zincblende GaAs (F-43m, No. 216), (110) surface plane, 10.2 Å thick layer by DFT-LDA (remark: doubtful: it includes the strain energy of another functional's geometry) -> surface energy γ 0.79 J/m2; vs experimental value: surface energy 0.73 J/m² (single crystal, (110) face, indentation bend fracture)
theta-Al2O3, (110) surface plane, 11.4 Å thick layer by PBE+D3(BJ) (remark: doubtful: it includes the strain energy of another functional's geometry) -> surface energy γ 2.36 J/m2; vs experimental value: Al2O3 (phase not stated): mean surface energy 0.905 J/m² (polycrystal)
Al2PN, two-dimensional structure by revTPSS (remark: doubtful: it includes the strain energy of another functional's geometry) -> mixing energy relative to isostructural AlN and AlP sheets 182.8 meV/atom
TiNbAlC (P-6m2), neutral C vacancy, 32-atom cell by r2SCAN meta-GGA -> average displacement of first-nearest-neighbor atoms away from the defect site 0.045 Å, largest displacement of a host atom 0.060 Å
WAlN2 (P3m1, No. 156), (11-20) surface plane, 4.5 Å thick layer by AM05 -> density of states N(E) averaged over approximately EF ± 0.2 eV 0.250 states/eV per atom
Ni3RhCu2Al2 (Fmm2, No. 42) by DFT (PBEsol) -> theoretical E_gap 0.00 eV
HfSSe (C2/m, No. 12), two-dimensional structure, number of layers: 1 by PBE+D3(BJ) -> ionization potential 5.71 eV
AlGa3As4 (Pm-3m, No. 221) by DFT (PBE) -> mass density 5.728 g/cm³, average distance from each atom to its closest neighbor 2.688 Å, lattice parameter a 5.376 Å, mean nearest-neighbour (NN) distance of aluminum for a coordination number of 6 2.688 Å, mean nearest-neighbour (NN) distance of gallium for a coordination number of 6 2.688 Å
wurtzite MgO, (11-20) surface plane, 6.6 Å thick layer by r2SCAN+D4 -> conduction band minimum below the vacuum level 2.15 eV; vs experimental value: MgO (Fm-3m): electron affinity 1 eV
K2AgAs (Cmcm, No. 63) by r2SCAN meta-GGA -> lattice parameter a 9.995 Å, b lattice parameter 7.916 Å, lattice parameter c 6.015 Å
beta-Ga2O3 (C2/m, No. 12) by PET-OMAD-S+D3(BJ) (machine-learned potential) -> cell volume per atom 10.4 A^3/atom; vs experimental value: volume 10.44 Å³/atom (273 K, diffraction)
Ti2CSi (Imm2, No. 44), (100) surface plane, 5.9 Å thick layer by DFT (PBEsol) -> theoretical E_gap 0.00 eV
Ga5AlN6 (R3), P substituting for N (site 2 of 4), 1 in 24 by SevenNet-l3i5 (machine-learned potential) -> energy of substitution 2.76 eV
AuBr (P42/ncm), sheet, 1 layer by rev-vdW-DF2 -> CBM effective mass 1.43 m0
CdZnSeTe (Cm, No. 8), (11-20) biaxial strain ε∥ = +2.25%, ordered-cell indexing by DFT (PBE) -> lattice parameter a 7.724 Å, b lattice parameter 4.303 Å, lattice parameter c 7.311 Å
PtNiGeSi (P4mm, No. 99), (110) surface plane, 4.7 Å thick layer by DFT-LDA -> density of states N(E) averaged over approximately EF ± 0.2 eV 0.276 states/eV per atom